1. HgSnAs₂ (No. 122): r²SCAN+rVV10 elongation of the equilibrium shape 1.03, flatness of the equilibrium shape 1, share of the equilibrium shape on its main form of face 42 %, mean surface energy of the equilibrium shape 0.57 J/m², formation energy of a 5 nm particle 0.091 eV per atom, sphericity of the equilibrium shape 0.96
2. Cs₂CaPt₂ (No. 72): r²SCAN+rVV10 density 6.34 g/cm³, energy above competing phases 368 meV/atom, cohesive energy 3.42 eV/atom
3. TiMoB3 (Cmcm), (010) surface: r²SCAN surface energy 3.28 J/m²
4. Tl2Cd2GaTa3O14 (C2/m): r²SCAN+rVV10 density 9.01 g/cm³, energy above competing phases 23 meV/atom, cohesive energy 5.61 eV/atom
5. Ru₂TaSn (1 1 2) (No. 139): r²SCAN work function 4.35 eV
6. Ga₄Al₅Sb₉ (No. 156): r²SCAN+rVV10 bulk modulus 57 GPa
7. Ca₂GdTaO₆ double perovskite (0 0 1): r²SCAN (remark: from the mean of two faces 1.0 eV apart; about 0.8 eV more on a face of like energy) semilocal electron affinity 1.08 eV, semilocal ionisation energy 5.37 eV
8. Y₇Zr₈N₁₆ (0001) (No. 166): r²SCAN work function 6.27 eV
9. NaGdCd10O8S4 (P1): HSE06 computed band gap 1.60 eV
10. Ta₅Mo₅S₂ (No. 71): r²SCAN+rVV10 depth of a free layer's highest filled level below the vacuum's 5.59 eV, step in the vacuum level across a free layer 0.00 eV, computed excess of a free layer's band gap over the crystal's 0.00 eV, net moment of a free layer 0 μB per nm²
11. Al₄Sb₂Te₃ (No. 44): r²SCAN+D4 volume 30.9 Å³ per atom
12. Ti7V2Sn2C6N2 (P-3m1): r²SCAN (remark: the magnetic order is undecided) largest atomic moment 0.27 μB, magnetisation 0.08 T, size of the spin polarisation at Fermi level 33 %, lead of parallel spins over the best other order 0.7 meV per magnetic atom
13. ThSi2-type yttrium disilicide: r²SCAN bulk modulus 91 GPa
14. Y₃C₄I₂ (No. 13): rev-vdW-DF2 density 4.98 g/cm³, energy above competing phases 34 meV/atom, states at Fermi level 0.16 per eV per atom
15. Mg8TiMo15O32 (C2/m): r²SCAN+U computed band gap 2.03 eV
16. Pr₂SiO₄Te (No. 14): r²SCAN (remark: 4f levels left out) computed band gap 2.09 eV
17. MgMnZn₄Sn₆Sb₃As₉ (No. 1): r²SCAN+rVV10 (remark: the magnetic order is undecided) net moment 0.21 μB per atom
18. Na₂Ba₃Ca₅B₆N₁₂ (No. 10): r²SCAN energy of formation -1.27 eV per atom
19. AlB₂ (aluminium diboride) (No. 191), (0001) face: r²SCAN surface energy 1.04 J/m²
20. HfZrBr₈ (No. 3), Se_{Br} center: r²SCAN+rVV10, against HSE06's band edges defect's donor level, below the conduction-band bottom 2.94 eV, defect's acceptor level, above the valence-band top 1.64 eV, defect's deepest level, from the nearer band edge 1.64 eV, peak energy of the acceptor's emission 1.34 eV, defect's classical barrier to capture 0.53 eV
21. FeW7Se16 (P-6m2): r²SCAN (remark: the magnetic order is undecided) net moment 0.08 μB per atom
22. ScTe₂ (No. 164): r²SCAN+rVV10 volume 30.2 Å³ per atom
23. NaGdOs3Si3 (P4/nmm): r²SCAN (remark: the magnetic order is undecided) net moment 0.88 μB per atom
24. CaGeN2 (R-3m): an estimate of Ce³⁺'s light (r²SCAN+U ΔSCF and a learned potential's force constants) estimated Stokes shift of Ce³⁺ 0.26 eV, estimated width of each of Ce³⁺'s two emission bands at 300 K 224 meV